First-principles data

crystal & symmetry & case & theory & volume [A^3/atom] & experiment \\
\hline
HfO₅Sn₃ & P2₁/c, No. 14 & - & r2SCAN+rVV10 & 16 & - \\
InMg₃Sr & Pnma, No. 62 & - & r2SCAN meta-GGA & 29 & - \\
GdIrSi & P2₁3, No. 198 & - & r2SCAN meta-GGA & 20 & - \\
BaGa4C5 & P21/m & - & r2SCAN+rVV10 & 16 & - \\
Li4Pt9H27 & P-3m1 & - & r2SCAN meta-GGA & 9 & - \\
MgSb₂Sn₂ & P3̄m1, No. 164 & no spin & r2SCAN+rVV10 & 31 & - \\
Nd₂O₁₀Tb₄ & C2/m, No. 12 & - & r2SCAN meta-GGA & 14 & - \\
Ba₄HfIr₂O₁₂ & R3̄m, No. 166 & - & r2SCAN meta-GGA & 14 & - \\
cubic O₃SrV & - & - & r2SCAN meta-GGA & 11 & volume 11.32 Å³/atom (diffraction) \\
AuBiO₆Sc₂ & Cm, No. 8 & - & r2SCAN+rVV10 & 13 & - \\
half-Heusler MgCuSb & F-43m & - & r2SCAN meta-GGA & 20 & volume 19.55 Å³/atom (diffraction) \\
Fe₄S₉Zn₃ & P1, No. 1 & - & r2SCAN meta-GGA & 21 & - \\
CCu₂F₂O₁₂Si₄Zn & P1̄, No. 2 & - & r2SCAN+U+rVV10 & 12 & - \\
Si₂SrV₃ & C2/m, No. 12 & - & r2SCAN meta-GGA & 20 & - \\
LaAlSiS5 & P31 & - & r2SCAN+rVV10 & 23 & - \\
P₄Sn₃Zn₃ & P1̄, No. 2 & - & r2SCAN+rVV10 & 23 & - \\